| formula | space group | system | experiment | method | mean atomic volume [Å³/atom] |
|---|---|---|---|---|---|
| Ba2CdS3 | Pnma | - | volume = 27.77 Å³/atom (diffraction) | PET-OMat-S (machine-learned potential) | 29.3 |
| triclinic C₁₀H₆Br₂AgI₄N₂ | P-1 | - | - | rVV10 | 18.1 |
| monoclinic intermetallic MnPt₂Co₃ | C2/m | - | - | DFT (PBEsol) | 12.4 |
| Co4NiPt4Cu | Cm | at 3 GPa | - | EAM (force field) | 12.2 |